DFT results

compound	symmetry	system	experimental value	method	remark	result
Y2WC2	C2/c	(10-1) surface	-	r2SCAN meta-GGA	-	E_vac − EF 3.07 eV
stannite Cu2HgSiTe4	-	-	-	r2SCAN+rVV10	-	shear modulus G 24 GPa; Young modulus 63 GPa
lithium gallium telluride	R32, No. 155	-	-	r2SCAN+rVV10	-	cell volume per atom 37.5 Å³/atom
MgPd4Cd3	I4/mmm	-	-	r2SCAN meta-GGA	-	shear modulus G 47 GPa; Young modulus 124 GPa
Y2ZnSe4	P63mc, No. 186	-	-	HSE06 hybrid DFT	-	calculated band gap Eg 1.78 eV
Ni2Pt3	P-1	-	-	r2SCAN meta-GGA	-	shear modulus G 84 GPa; Young modulus 225 GPa
BeHf5N3	P3m1	-	-	r2SCAN meta-GGA	-	magnetization M 0.00 μB/atom
Hf2ZrO6	Pca21, No. 29	-	-	r2SCAN meta-GGA	-	density 8.95 g/cm3; signed distance to the hull of all other phases (positive above) 20 meV per atom; cohesive energy 7.70 eV atom⁻¹
Tl2SiO5	C2/c, No. 15	-	-	r2SCAN meta-GGA	-	heat of formation -1.60 eV atom⁻¹
calcium metagermanate	I41/a, No. 88	sodium incorporated on the calcium sublattice	-	r2SCAN, against HSE06's band edges	-	ionization energy of the deepest defect level, measured from the nearer band edge 1.69 eV; EA − EV of the dopant 1.69 eV
cesium strontium bromide	Pnma, No. 62	-	-	r2SCAN meta-GGA	-	heat of formation -2.29 eV atom⁻¹
Rb3Li3Fe2F12	Ia-3d, No. 230	-	-	r2SCAN+U	-	cell volume per atom 14.6 Å³/atom
Ni2GaSi	P4/mmm, No. 123	-	-	r2SCAN meta-GGA	-	density 7.83 g/cm3; cohesive energy 4.57 eV atom⁻¹; electronic DOS g(EF) 0.237 per eV per atom
SrBe3O4	P-62c, No. 190	-	volume = 10.21 Å³/atom (diffraction)	r2SCAN meta-GGA	-	cell volume per atom 10.2 Å³/atom
calcium indium sulfide	I-4, No. 82	-	CaIn2S4 (spinel, Fd-3m): density = 4.1 g/cm³	r2SCAN+rVV10	-	density 3.74 g/cm3; cohesive energy 4.00 eV atom⁻¹
Mg23GeN16(010) surface	P1, No. 1	-	-	r2SCAN meta-GGA	-	surface energy per unit area 1.27 J/m²
Sc3AlN2(10-11) surface	P63/mmc, No. 194	-	-	r2SCAN meta-GGA	-	surface energy per unit area 1.55 J/m²
Sc9W4O26	C2/m, No. 12	-	-	r2SCAN+U	-	cell volume per atom 11.7 Å³/atom
Ag13Zn2	P-1	(010) surface	-	r2SCAN meta-GGA	on (010), O next to Ag and Zn, H to Ag	r2SCAN final-state (FS) energy of H2O split into neighbouring adsorbates -0.10 eV
pyrochlore Lu2Mn2O7	-	-	saturation moment per atom = 0.4727 μB (powder, 5 K, magnetization versus field)	r2SCAN meta-GGA	-	magnetization M 0.55 μB/atom
Zn3Be8GaTe12	P1	no spin	-	r2SCANh	-	heat of formation -0.47 eV atom⁻¹
TiNbMo	P3m1, No. 156	-	-	DFT (PBEsol)	-	shear modulus G 47 GPa; Young modulus 130 GPa
AgNbO2F2	Cmmm, No. 65	-	-	r2SCAN meta-GGA	-	cell volume per atom 14.3 Å³/atom
CaNiP2O7	P-1, No. 2	-	-	r2SCAN+U	-	magnetization M 0.00 μB/atom
Ba3CrO5	I4/mcm, No. 140	-	-	r2SCAN meta-GGA	-	calculated band gap Eg 1.44 eV
3R-copper scandium oxide	-	-	-	the study of doping limits (r2SCAN, against HSE06's band edges)	-	p-type Fermi level limit above Ev -0.48 eV; n-type doping limit below the conduction band minimum 1.68 eV
Hf3NbC4	Pm-3m	(100) surface	-	the study of adsorption in HSE06 (starting from r2SCAN's structures)	on one of two sides that nearly tie	DFT-HSE06 adsorption energy of atomic hydrogen -0.38 eV
SrBi2O4	P42/mbc	-	-	r2SCAN+rVV10	-	heat of formation -1.77 eV atom⁻¹
Nb10NiSi5	I422, No. 97	-	-	r2SCAN meta-GGA	-	bulk modulus B0 201 GPa
marcasite-type ruthenium diantimonide(101) surface	-	-	-	r2SCAN meta-GGA	-	E_vac − EF 4.68 eV
RaSi3O7	P21	interstitial H	-	derived from HSE06, and from the study of a defect (r2SCAN, against HSE06's band edges)	-	formation energy of H⁺ with the Fermi level at the H donor level 1.95 eV
Ca2GaAlO5	Ima2, No. 46	-	-	r2SCAN meta-GGA	-	bulk modulus B0 150 GPa